Simulation summary

Formula & Space group & Case & lab value & Method & Volume [Å3/atom] \\
\hline
Na2CuAsSe4 & I-42m & - & - & HISS & 26.7 \\
rock-salt hafnium nitride & - & ε_[111] = -0.8%, uniaxial & unstrained HfN (Fm-3m): volume = 11.53 Å³/atom (diffraction) & CHGNet 0.3.0 (machine-learned potential) & 11.6 \\
trigonal TiTa₂SiC₄ & P3m1 & - & - & SevenNet-0 (machine-learned potential) & 12.9 \\
Sc3AlN4 & Pm-3m & -2.25% uniaxial strain along [001] & - & r2SCAN & 10.7 \\